Computed values

Crystal; Symmetry; Case; measured; Theory; Remark; Result
KLaHfFeO6; F-43m; -; -; DFT-PBEsol; -; "density of states within about 0.2 eV of the Fermi level 0.340 states/eV per atom; spin polarisation near the Fermi level -100 %; largest spin moment on one atom 1.637 μB"
hexagonal WO3; #191; -; volume = 14.99 Å³/atom (diffraction); DFT (r2SCAN); -; volume 15.0 Å³ per atom
Rb4SnO4; #2; uniaxial strain ε = +3% along [100]; -; DFT-PBE; -; "hole mass (harmonic mean over directions) 3.314 m_e; energy relative to the unstrained cell 0.604 meV/atom; uniaxial stress, positive in tension -0.134 GPa"
ordered Ge0.375Si0.625; #8; -; -; DFT (LDA); -; theoretical smallest direct gap 0.764 eV
ilmenite-type MgGeO3; R-3; -; density = 4.97 g/cm³ (ilmenite), a = 4.94, c = 13.76 Å (hexagonal, single crystal); DFT-PBE; -; "density 4.777 g/cm³; mean distance to the nearest neighbour 1.920 Å; lattice constant a 5.010 Å; lattice constant c 13.91 Å; mean distance from the Ge site to its 3 nearest neighbours 1.890 Å"
ordered AlAs0.5Sb0.5; #8; biaxially strained by +1.6% in the (100) plane; -; PET-OMat-S (machine-learned potential); -; "energy relative to the unstrained cell 4.919 meV/atom; mean in-plane stress, positive in tension 1.827 GPa"
CdCuAl4O8; #216; -; -; DFT-PBE; doubtful: it includes the strain energy of another functional's geometry; energy of formation -2.28 eV per atom
trigonal Te; #152; -; shear modulus = 16.7 GPa (polycrystal, 298 K), Young's modulus = 41.4 GPa, C11 = 34.4 GPa (trigonal, single crystal, 298 K), C12 = 8.6 GPa (trigonal, single crystal, constant electric field), C13 = 24.9 GPa (trigonal, single crystal, constant electric field), C33 = 72.2 GPa (single crystal, 295 K, sound velocity); PBE+D3; -; "shear modulus (Hill average) 22.21 GPa; Young's modulus (Hill average) 54.34 GPa; elastic constant C11 50.39 GPa; elastic constant C12 11.81 GPa; elastic constant C13 27.48 GPa; elastic constant C33 77.01 GPa"
RuCuAl4; #123; (001) plane strained biaxially by +2%, remaining dimensions unchanged; -; DFT-PBEsol; -; "density of states within about 0.2 eV of the Fermi level 0.354 states/eV per atom; energy relative to the unstrained cell 9.528 meV/atom; mean in-plane stress, positive in tension 4.497 GPa"
MgCu2SnS4; #82; uniaxial strain ε = +1.5% along [001]; MgCu2SnS4 (I-4): band gap = 1.55 eV (film, optical absorption); GLLB-SC; -; theoretical band gap 1.48 eV
W4S5Se3; Pm; Pm order with 25% unlike pairs; -; hybrid DFT (HSE06); -; theoretical band gap 1.30 eV
BiSbS3; -; nanosheet, +1.5% in-plane uniaxial strain perpendicular to the shortest lattice vector, other dimensions fixed; -; HSE06@PBE; -; theoretical band gap 1.29 eV
LiBaBi; #187; -; -; DFT-PBE; -; "shear modulus (Hill average) 18.21 GPa; Young's modulus (Hill average) 44.33 GPa; elastic constant C11 57.14 GPa; elastic constant C12 14.54 GPa; elastic constant C13 9.42 GPa"
HfZr2O6; #71; pressurized to 3 GPa; -; DFT-PBEsol; -; theoretical smallest direct gap 3.615 eV
InGa3Te4; P3m1; -; -; PBE+D3(BJ); doubtful: the gap is so narrow that the bands may be inverted; mean electron mass 0.35 electron masses
Al6Te3SeS2; -; sheet; -; DFT-PBE; -; "mean distance to the nearest neighbour 2.481 Å; height between the outermost atoms 5.418 Å; lattice constant a 3.892 Å; lattice constant b 20.07 Å; mean distance from the Al site to its 4 nearest neighbours 2.551 Å"
beta-K2CO3; C2/c; -; K2CO3 (monoclinic, P21/c): density = 2.43 g/cm³ (given as specific gravity); DFT-PBE; -; "lattice constant a 5.672 Å; lattice constant b 10.09 Å; lattice constant c 6.957 Å; density 2.339 g/cm³; mean distance to the nearest neighbour 1.790 Å; β of the conventional cell 99.60 °"
tetragonal TlS; I4/mcm; at 2 GPa; TlS (I4/mcm) at ambient pressure: volume = 25.76 Å³/atom (diffraction); DFT-PBEsol; -; volume 23.9 Å³ per atom
GeSi2; Cm; +1.5% biaxial strain in the (001) plane; -; PET-OMat-S (machine-learned potential); -; volume 21.8 Å³ per atom
Re2SSe2Te; #156; -; -; r2SCAN+rVV10; -; density of states within about 0.2 eV of the Fermi level 0.747 states/eV per atom
NaLaS2; R-3m; at 4.5 GPa; -; GW (G₀W₀@PBE); -; theoretical band gap 3.21 eV
demicheleite-(Cl) (BiSCl); #62; biaxially strained by -1.5% in the (001) plane; unstrained BiSCl (Pnma): band gap = 1.89 eV (experimental value quoted from Springer Materials); PBE0@PBE; -; theoretical smallest direct gap 3.288 eV
YSc3O6; R3; +2.4% uniaxial strain along [0001]; -; DFT-PBE; doubtful; hole mass (harmonic mean over directions) 2.042 m_e
YB6; #221; -; -; DFT-PBEsol; without LO-TO splitting; top optical phonon 1370 cm⁻¹